| formula | symmetry | system | theory | remark | result | measured |
|---|---|---|---|---|---|---|
| cubic perovskite TiCdO<sub>3</sub> | Pm-3m | - | MACE-MPA-0 (machine-learned potential) | - | energy per atom referenced to the Pna21 structure 149.0 meV per atom | - |
| Mn<sub>2</sub>KH<sub>7</sub> | Cmmm | - | PBEsol | - | atomic volume 8.4 A^3/atom | - |
| NiPt<sub>2</sub>Ge<sub>3</sub> | R3m | - | r2SCAN+rVV10 | - | electronic DOS in a window of about ±0.2 eV centered on the Fermi energy 0.523 states/eV per atom | - |
| Ge5Te7 | C2/m | - | r2SCAN-L | doubtful | electronic DOS in a window of about ±0.4 eV centered on the Fermi energy 0.553 states/eV per atom | - |
| Mn<sub>5</sub>V<sub>4</sub>O<sub>12</sub> | C2/c | - | r2SCAN+rVV10 | - | atomic volume 11.0 A^3/atom | - |
| Ir<sub>7</sub>CoPd<sub>4</sub> | C2 | - | rev-vdW-DF2 | - | total magnetic moment per atom 0.21 μ_B/atom | - |
| Cr2Co | Fd-3m | - | LDA | doubtful: it includes the strain energy of another functional's geometry | E<sub>form</sub> 0.25 eV/atom | - |
| Ni<sub>2</sub>TiLaGe<sub>2</sub> | P-3m1 | - | PET-OMat-S (machine-learned potential) | - | atomic volume 17.5 A^3/atom | - |
| inverse Heusler CoMn<sub>2</sub>Si | - | - | PBEsol | - | electronic DOS in a window of about ±0.2 eV centered on the Fermi energy 0.768 states/eV per atom; average electron speed at the Fermi level 1.391 10⁵ m/s; spin polarisation near the Fermi level 97.53 %; modulus of rigidity (Hill average) 107.6 GPa; VRH Young's modulus 281.8 GPa; elastic stiffness coefficient c<sub>11</sub> 320.3 GPa | - |
| HgCu<sub>2</sub>Sc<sub>3</sub> | P4/mmm | - | r2SCAN+SOC | - | electronic DOS in a window of about ±0.2 eV centered on the Fermi energy 0.610 states/eV per atom | - |
| Ni | Fm-3m | -1.5% axial strain in the [111] direction | r2SCAN | - | atomic volume 10.4 A^3/atom | unstrained Ni (Fm-3m): volume 10.94 Å³/atom (diffraction) |
| AgCu2GaS4 | Pmn21 | - | r2SCAN | doubtful: two programs disagree under PBEsol | shortest Ga–X distance (X in the first shell) 2.281 Å; longest Ga–X distance (X = first-shell neighbor) 2.298 Å | - |
| InKBr<sub>3</sub> | R3 | - | PET-MAD-S 1.6+D3(BJ) (machine-learned potential) | without LO-TO splitting | highest phonon wavenumber at q = 0 (without LO–TO splitting) 160 1/cm | - |
| AlGa<sub>2</sub>As<sub>3</sub> | I-4m2 | -2.4% equibiaxial strain in (001) | PET-OMat-S (machine-learned potential) | without LO-TO splitting | highest phonon wavenumber at q = 0 (without LO–TO splitting) 377 1/cm | - |
| SnHf<sub>2</sub>SSe<sub>5</sub> | P3m1 | -1% equibiaxial strain in (0001) | HSE06+D3 | - | cell parameter a 3.704 Å; unit-cell parameter c 19.02 Å; theoretical density 6.633 g cm⁻³; nearest-neighbor distance averaged over all atoms 2.635 Å; shortest Se–X distance (X in the first shell) 2.653 Å; longest Se–X distance (X = first-shell neighbor) 2.669 Å | - |
| Y2HfTiZn12 | No. 187 | - | MACE-MPA-0 (machine-learned potential) | - | elastic stiffness coefficient c<sub>44</sub> 37.57 GPa; isotropic Poisson ratio (VRH) 0.332; aggregate compressional wave velocity V<sub>P</sub> 3.858 km/s; polycrystalline transverse sound velocity 1.937 km/s; Debye temperature Θ<sub>D</sub> from the average sound velocity 251.3 K | - |
| Fe4CoNi15 | P4/mmm | -3% uniaxial strain along [110] | HISS | - | total magnetic moment per atom 1.39 μ_B/atom | - |
| Ni2CuPb | Fm-3m | - | LDA | - | electronic DOS in a window of about ±0.2 eV centered on the Fermi energy 0.543 states/eV per atom; average electron speed at the Fermi level 6.122 10⁵ m/s | - |
| AgBaBr<sub>6</sub> | R-3m | - | PET-MAD-S 1.6 (machine-learned potential) | without LO-TO splitting | highest phonon wavenumber at q = 0 (without LO–TO splitting) 180 1/cm | - |
| Ge<sub>3</sub>H<sub>10</sub>Cl<sub>2</sub>N<sub>2</sub>O<sub>4</sub> | P-1 | - | rVV10 | - | calculated bandgap energy 3.72 eV | - |
| ZnMg<sub>5</sub>Ca<sub>8</sub> | Cmmm | under 1 GPa pressure | PBEsol | - | atomic volume 29.9 A^3/atom | - |
| Au<sub>4</sub>V | C2/m | -1.6% equibiaxial strain in (001) | r2SCAN | - | calculated bandgap energy 0.00 eV | - |
| Cu<sub>2</sub>BaS<sub>2</sub> | I4/mmm | +0.75% axial strain in the [110] direction | PBEsol | - | atomic volume 18.6 A^3/atom | unstrained Cu2BaS2 (Pnma): volume 19.51 Å³/atom (diffraction) |
| RuN<sub>3</sub>O<sub>3</sub>Br | P6<sub>3</sub>mc | - | rVV10 | - | atomic volume 18.5 A^3/atom | - |
| CsLiTeBr4Cl2 | C2 | at 2 GPa | PBEsol | - | electron effective mass m* 0.99 m0 | - |
| Bi<sub>2</sub>CN<sub>2</sub>O<sub>2</sub> | P-3m1 | -1.2% equibiaxial strain in (10-10) | BEEF-vdW | - | atomic volume 16.1 A^3/atom | - |
| chalcopyrite-type CuPN<sub>2</sub> | - | - | LDA (VWN) | - | calculated direct gap E<sub>g</sub>,dir 2.162 eV | - |
| Mn<sub>3</sub>Si<sub>2</sub>Te<sub>6</sub> | P-31c | - | HSE06 | not the ground state | calculated bandgap energy 0.87 eV | - |
| MgRbP | P4/nmm | - | PBEsol | - | atomic volume 26.2 A^3/atom | - |
| rock salt CaO | Fm-3m | ε<sub>biax</sub> = -3.6% in the (110) plane, all other strains zero | r2SCAN | - | electron effective mass m* 0.54 m0 | unstrained CaO (phase not stated): electron mass 0.68 m_e (700 to 800 K, polaron, Hall mobility) |
| AlCo<sub>4</sub>Ti<sub>5</sub> | P4/mmm | -1% equibiaxial strain in (110) | r2SCAN | - | largest local spin magnetic moment μ<sub>spin</sub> 1.251 μB | - |
| FeCuLuBaO<sub>5</sub> | P4mm | - | HSE06 | not the ground state | total magnetic moment per atom 0.56 μ_B/atom | - |